First-principles data

| Formula | Symmetry | Case | Functional | Remark | Result | observed |
|---|---|---|---|---|---|---|
| Pb2ZrTiO6 | #38 | - | PBEsol | - | ΔH_f -2.4 eV per atom | - |
| bronze-phase TiO2(001) surface | - | 12.5 Å slab | LDA | - | valence band maximum below the vacuum level 7.2 eV | TiO2 (P42/mnm): ionisation energy = 7.36 eV (single crystal, (001) face, photoelectron spectroscopy) |
| PdCd3 | Pm-3m | (111) surface, 9.6 Å film | PBEsol | doubtful: the k-mesh, or the interpolation on it, may be too coarse | E_vac − E_F 4.5 eV | - |
| Nb2O5 | Pmmn | (010) surface, 19.3 Å film | PBEsol | - | electron affinity 4.7 eV | Nb2O5 (phase not stated): electron affinity = 4.25 eV (from conduction band minimum versus vacuum) |
| MgCd5S3Se3 | #156 | neutral antisite Se on the Cd sublattice (Se_{Cd}) (site 4 of 5), supercell of 36 atoms | HSE06@PBE | - | theoretical width of the largest electronic gap close to E_F 1.245 eV; theoretical energy of the lowest unoccupied state relative to the highest occupied state 1.245 eV | - |
| Ti2TaVGe4Si4 | #21 | - | PET-OMat-S (machine-learned potential) | - | Voigt–Reuss–Hill shear modulus 100.8 GPa; Hill-averaged Young's modulus 244.5 GPa; largest normal-mode wavenumber at the simulation cell's Brillouin-zone center 358.0 cm⁻¹; alloy formation enthalpy from the F222 parent compounds TiTaGe2Si2 and TiVGe2Si2 1.201 meV per atom; isotropic Poisson ratio (VRH) 0.213; speed of sound (longitudinal, polycrystalline) 6.388 km/s | - |
| B2 CsBr(110) surface | - | 12.0 Å slab | PBEsol | - | mean nearest-neighbour distance 3.631 Å; distance between the top and bottom atomic planes of the slab 8.946 Å; min. internuclear distance 3.620 Å | - |
| CdSe2O5(001) surface | #15 | 5.2 Å slab | PBEsol+D3 | - | electron affinity 3.3 eV | - |
| InAl3N4 | #156 | - | PET-OMAD-S (machine-learned potential) | - | ΔH_f -1.0 eV per atom | - |
| Hf3ZrO8 | I-42m | neutral O vacancy (4-fold site), 24-atom cell | PBE | - | theoretical width of the largest electronic gap close to E_F 2.608 eV; theoretical energy of the lowest unoccupied state relative to the highest occupied state 1.245 eV | - |
| tetragonal SrTiO3 | #140 | - | r2SCAN | - | compression modulus 186 GPa | SrTiO3 (Pm-3m): bulk modulus = 172 GPa |
| SnGe2Si5 | #38 | - | GFN1-xTB (tight binding) | - | Voigt–Reuss–Hill shear modulus 33.27 GPa; Hill-averaged Young's modulus 87.41 GPa; alloy formation enthalpy from the Amm2 parent compounds Ge3Si5 and Sn3Si5 -28.07 meV per atom; isotropic Poisson ratio (VRH) 0.314; theoretical Vickers hardness (H_v, empirical model) 5.024 GPa; speed of sound (longitudinal, polycrystalline) 5.869 km/s | - |
| TlGa3Ge4Te4 | Cm | sheet, 1 layer | PBE0+D3(BJ) | - | theoretical E_gap 1.8 eV | - |
| In3Al2GaSe4Te2 | - | two-dimensional (2D) nanosheet | PBEsol | - | electron affinity 4.0 eV | - |
| TlGaPAs(11-20) surface | #156 | 8.2 Å slab | LDA | doubtful: it includes the strain energy of another functional's geometry | surface energy σ 0.5 J/m^2 | - |
| Co2NiSi6(11-20) surface | #164 | 5.7 Å slab | PBEsol | - | E_vac − E_F 4.9 eV | - |